Simulation summary

GFN1-xTB (tight binding) gives C3 Ge1 Si3 Sn1 (space group R3m) (uniaxial strain ε = +1% along [1-100]) a density of electronic states g(E) within roughly 0.2 eV on either side of the Fermi level of 0.111 states/eV per atom.
MS2 predicts that LaAg2 (space group P6/mmm) has a density of electronic states g(E) within roughly 0.2 eV on either side of the Fermi level of 0.825 states/eV per atom.
DFT-LDA predicts that rocksalt InN (ε_biax = +1.5% in the (001) plane, all other strains zero) (remark: doubtful) has a density of electronic states g(E) within roughly 0.2 eV on either side of the Fermi level of 0.026 states/eV per atom.
DFT-LDA gives Cr1 Ga2 Mn1 (space group Fm-3m) (sheared by +0.75% between the [110] and [001] axes) a density of electronic states g(E) within roughly 0.2 eV on either side of the Fermi level of 0.737 states/eV per atom, an avg. Fermi velocity vF of 3.194 10⁵ m/s, a degree of spin polarisation around EF of -53.31 %, a largest atomic spin magnetic moment of 2.000 μ_B, an E_strained − E_unstrained of 0.184 meV atom⁻¹ and a shear stress of 0.693 GPa.
DFT (PBEsol) predicts that As1 Bi1 O4 Y4 (space group C2/m) has a density of electronic states g(E) within roughly 0.2 eV on either side of the Fermi level of 0.133 states/eV per atom.
WC gives AuInTe2 (space group R3m) a density of electronic states g(E) within roughly 0.2 eV on either side of the Fermi level of 0.243 states/eV per atom and an avg. Fermi velocity vF of 4.079 10⁵ m/s.
r2SCAN meta-GGA gives D022 NbAl3 (space group I4/mmm) (uniaxial strain ε = +2.4% along [001]) a density of electronic states g(E) within roughly 0.2 eV on either side of the Fermi level of 0.122 states/eV per atom, an E_strained − E_unstrained of 7.565 meV atom⁻¹ and a uniaxial normal stress (compression negative) of 6.420 GPa.
r2SCAN meta-GGA gives Mo1 N2 V1 (space group P-6m2) a density of electronic states g(E) within roughly 0.2 eV on either side of the Fermi level of 0.480 states/eV per atom and an avg. Fermi velocity vF of 4.204 10⁵ m/s.
DFT (PBE) predicts that A-type Eu2O3 (space group P-3m1) has a density of electronic states g(E) within roughly 0.2 eV on either side of the Fermi level of 1.531 states/eV per atom, a degree of spin polarisation around EF of 100 % and a largest atomic spin magnetic moment of 6.102 μ_B.
revPBE predicts that Zr2CSn MAX phase (space group P6_3/mmc) has a density of electronic states g(E) within roughly 0.2 eV on either side of the Fermi level of 0.407 states/eV per atom.
r²SCAN+rVV10 predicts that F1 P1 Ta1 (space group P3m1) has a density of electronic states g(E) within roughly 0.2 eV on either side of the Fermi level of 0.602 states/eV per atom and an avg. Fermi velocity vF of 3.998 10⁵ m/s.
DFT (PBEsol) gives Ge1 Si1 Ta6 (space group Pm-3) (ε_biax = +2% in the (001) plane, all other strains zero) a density of electronic states g(E) within roughly 0.2 eV on either side of the Fermi level of 1.056 states/eV per atom, an E_strained − E_unstrained of 18.83 meV atom⁻¹ and a mean in-plane stress (negative in compression) of 8.809 GPa.
DFT-LDA predicts that TiS2 (space group P-3m1) (-1.2% uniaxial strain along [1-100]) has a density of electronic states g(E) within roughly 0.2 eV on either side of the Fermi level of 0.215 states/eV per atom, an avg. Fermi velocity vF of 4.086 10⁵ m/s, an E_strained − E_unstrained of 1.271 meV atom⁻¹ and a uniaxial normal stress (compression negative) of -1.909 GPa.
WC predicts that L12 Fe3Ga (space group Pm-3m) (+3% uniaxial strain along [001]) has a density of electronic states g(E) within roughly 0.2 eV on either side of the Fermi level of 0.538 states/eV per atom, an avg. Fermi velocity vF of 2.648 10⁵ m/s, a degree of spin polarisation around EF of -10.16 % and a largest atomic spin magnetic moment of 2.346 μ_B. As measured, unstrained Fe3Ga (Fm-3m) has an ordered moment of 2.5 μB (for Fe).
r2SCAN meta-GGA gives N1 Si1 Ti1 (space group I4_1md) (biaxially strained by -0.8% in the (001) plane) a density of electronic states g(E) within roughly 0.2 eV on either side of the Fermi level of 0.288 states/eV per atom, a degree of spin polarisation around EF of 27.19 % and a largest atomic spin magnetic moment of 0.710 μ_B.
DFT-LDA gives C1 Hg2 Mn6 N1 (space group P4/mmm) a density of electronic states g(E) within roughly 0.2 eV on either side of the Fermi level of 1.051 states/eV per atom, a degree of spin polarisation around EF of -13.08 % and a largest atomic spin magnetic moment of 2.631 μ_B.
WC predicts that Cu1 O1 (space group P4/nmm) has a density of electronic states g(E) within roughly 0.2 eV on either side of the Fermi level of 0.497 states/eV per atom and an avg. Fermi velocity vF of 4.776 10⁵ m/s.
AM05 predicts that C1 Nb2 O1 (space group P-6m2) (under an applied pressure of 15 GPa) has a density of electronic states g(E) within roughly 0.2 eV on either side of the Fermi level of 0.128 states/eV per atom.
PW91 gives Au5 Cu1 (space group R32) a density of electronic states g(E) within roughly 0.2 eV on either side of the Fermi level of 0.318 states/eV per atom.
DFT (PBE) predicts that Al6 Nb1 Ta1 (space group Cmmm) has a density of electronic states g(E) within roughly 0.2 eV on either side of the Fermi level of 0.136 states/eV per atom.
DFT (PBEsol) gives CrB-type CaSi (space group Cmcm) a density of electronic states g(E) within roughly 0.2 eV on either side of the Fermi level of 0.464 states/eV per atom and a m.p. of 1504 K. Measurements on CaSi (Cmcm) find a melting point of 1324 °C.
vdW-DF-C09 gives Au1 Ni2 Sn1 (space group Cmcm) (biaxially strained by +1.2% in the (001) plane) a density of electronic states g(E) within roughly 0.2 eV on either side of the Fermi level of 0.555 states/eV per atom.
r²SCAN+rVV10 predicts that Mo1 Si4 W1 (space group P4/mmm) has a density of electronic states g(E) within roughly 0.2 eV on either side of the Fermi level of 0.069 states/eV per atom.
WC gives a nanosheet of Mo1 Re1 Se4 (in-plane εxx = εyy = +2%) a density of electronic states g(E) within roughly 0.2 eV on either side of the Fermi level of 0.492 states/eV per atom.
DFT (PBE) gives PbSnPBi (space group R3m) (at 3 GPa) a density of electronic states g(E) within roughly 0.2 eV on either side of the Fermi level of 0.352 states/eV per atom.
DFT (PBEsol) predicts that AlPTe4 (space group I222) has a density of electronic states g(E) within roughly 0.2 eV on either side of the Fermi level of 0.250 states/eV per atom.
LAK predicts that AlSnTe2 (space group P4/mmm) has a density of electronic states g(E) within roughly 0.2 eV on either side of the Fermi level of 0.385 states/eV per atom and an avg. Fermi velocity vF of 6.544 10⁵ m/s.
PBE+D3(BJ) predicts that Ge-IV (under an applied pressure of 8 GPa) has a density of electronic states g(E) within roughly 0.2 eV on either side of the Fermi level of 0.191 states/eV per atom and an enthalpy difference with respect to the cubic diamond structure of 12.76 meV atom⁻¹.
WC predicts that C1 N1 Nb1 W1 (space group P-6m2) has a density of electronic states g(E) within roughly 0.2 eV on either side of the Fermi level of 0.456 states/eV per atom and an avg. Fermi velocity vF of 5.005 10⁵ m/s.
DFT (PBEsol) predicts that Ge1 Ru2 Si1 (space group Pmn2_1) (biaxially strained by -0.5% in the (001) plane) has a density of electronic states g(E) within roughly 0.2 eV on either side of the Fermi level of 0.708 states/eV per atom, an E_strained − E_unstrained of 0.864 meV atom⁻¹ and a mean in-plane stress (negative in compression) of -1.803 GPa.
DFT (PBE) gives Al2 Ba3 Si2 (space group Immm) a density of electronic states g(E) within roughly 0.2 eV on either side of the Fermi level of 0.445 states/eV per atom.
DFT-LDA predicts that Ga2PSb (space group P3m1) (on the lattice of In2PSb) has a density of electronic states g(E) within roughly 0.2 eV on either side of the Fermi level of 0.099 states/eV per atom.